{"compound": "TaVO5", "space_group": "Pnma, orthorhombic", "system": "vanadium-site tungsten (W_{V}), sublattice concentration 1/4", "method": "r2SCAN", "calculated widest DOS gap near the Fermi level EF [eV]": 2.333, "calculated energy of the lowest unoccupied state relative to the highest occupied state [eV]": 0.000}
{"compound": "Al5GaN6", "space_group": "P31m", "system": "C substituting for N (site 3 of 3), 16.7% C", "method": "TASK", "calculated widest DOS gap near the Fermi level EF [eV]": 4.574, "calculated energy of the lowest unoccupied state relative to the highest occupied state [eV]": 0.000}
{"compound": "ordered Hf0.5Ti0.5O2", "space_group": "I-4m2, tetragonal", "system": "titanium-site gallium (Ga_{Ti}), (001)-oriented, in-plane biaxial strain of -1.6%, 1 of 5 sites doped", "method": "PBE+U", "calculated widest DOS gap near the Fermi level EF [eV]": 3.079, "calculated energy of the lowest unoccupied state relative to the highest occupied state [eV]": 0.000, "experimental value": "Hf0.5Ti0.5O2 (orthorhombic, Pbcn): optical gap = 3.42 eV (film, annealed, indirect allowed transition, XPS Hf:Ti 0.38:0.62, optical absorption)"}
{"compound": "CuCrS2", "space_group": "R3m", "system": "Br substituting for S (6-fold site), 1 in 14", "method": "HSE06", "calculated widest DOS gap near the Fermi level EF [eV]": 1.131, "calculated energy of the lowest unoccupied state relative to the highest occupied state [eV]": 0.000, "total spin moment per cell [μ_B]": 22, "maximum local spin moment [μ_B]": 3.255, "experimental value": "CuCrS2 (R3m): band gap = 0.83 eV (nanostructure, UV-vis-NIR absorption)"}
{"compound": "Al3PAs2", "space_group": "Cc", "system": "neutral P vacancy, 36-atom cell", "method": "HSEsol", "calculated widest DOS gap near the Fermi level EF [eV]": 0.761, "calculated energy of the lowest unoccupied state relative to the highest occupied state [eV]": 0.000}
{"compound": "Sb4Se3Te3", "system": "Bi substituting for Se (site 3 of 3) in a sheet, 1 in 6", "method": "PBE", "remark": "doubtful: the moment doesn't fit the electron count, so bands are partly filled on this k-mesh", "calculated widest DOS gap near the Fermi level EF [eV]": 0.416, "calculated energy of the lowest unoccupied state relative to the highest occupied state [eV]": 0.000}
{"compound": "ScSb3Se4Te2", "space_group": "Cm, monoclinic", "system": "neutral scandium self-interstitial (Sc_{i}), periodic cell with 30 atoms", "method": "optB88-vdW", "remark": "doubtful: the k-points may have missed a band edge, or a crossing of bands", "calculated widest DOS gap near the Fermi level EF [eV]": 0.277}
{"compound": "ordered Cd0.5Zn0.5WO4", "space_group": "P2, monoclinic", "method": "PBEsol", "calculated widest DOS gap near the Fermi level EF [eV]": 2.914, "calculated energy of the lowest unoccupied state relative to the highest occupied state [eV]": 2.914}
{"compound": "Cs2LiIrC6N6", "space_group": "Fm-3m, cubic", "system": "cesium-site potassium (K_{Cs}), sublattice concentration 1/4", "method": "PBEsol", "calculated widest DOS gap near the Fermi level EF [eV]": 5.090, "calculated energy of the lowest unoccupied state relative to the highest occupied state [eV]": 5.090}
{"compound": "Zn3InAlO6", "space_group": "R3m, rhombohedral", "method": "PBEsol", "calculated widest DOS gap near the Fermi level EF [eV]": 1.287, "calculated energy of the lowest unoccupied state relative to the highest occupied state [eV]": 1.287}
{"compound": "ordered In0.5Al0.5Sb", "space_group": "R3m, rhombohedral", "method": "PBEsol", "calculated widest DOS gap near the Fermi level EF [eV]": 0.413, "calculated energy of the lowest unoccupied state relative to the highest occupied state [eV]": 0.413}
{"compound": "CsCaH3", "space_group": "R-3m, rhombohedral", "system": "with -1% equibiaxial strain parallel to (111) in the ordered crystal's frame", "method": "HSE06@PBE", "calculated widest DOS gap near the Fermi level EF [eV]": 4.182, "calculated energy of the lowest unoccupied state relative to the highest occupied state [eV]": 4.182}
{"compound": "CuCrSnS4", "space_group": "Imma, orthorhombic", "system": "tin-site gallium (Ga_{Sn}), sublattice concentration 1/4", "method": "PBEsol+U", "calculated widest DOS gap near the Fermi level EF [eV]": 0.494, "calculated energy of the lowest unoccupied state relative to the highest occupied state [eV]": 0.000, "experimental value": "undoped CuCrSnS4 (cubic, Fd-3m): band gap = 0.9 eV"}
{"compound": "GeAsSe", "system": "neutral Ge vacancy (site 1 of 2) in a sheet, 24-atom cell", "method": "HSE06@PBE", "calculated widest DOS gap near the Fermi level EF [eV]": 1.423, "calculated energy of the lowest unoccupied state relative to the highest occupied state [eV]": 1.423}
{"compound": "ordered In0.6Ga0.4P0.8As0.2", "space_group": "R3m, rhombohedral", "method": "MS2", "calculated widest DOS gap near the Fermi level EF [eV]": 0.895, "calculated energy of the lowest unoccupied state relative to the highest occupied state [eV]": 0.895}
{"compound": "LuNaSSe", "space_group": "I41md, tetragonal", "system": "neutral sulfur vacancy (V_{S}), periodic cell with 32 atoms", "method": "PBE0", "calculated widest DOS gap near the Fermi level EF [eV]": 1.899, "calculated energy of the lowest unoccupied state relative to the highest occupied state [eV]": 1.171}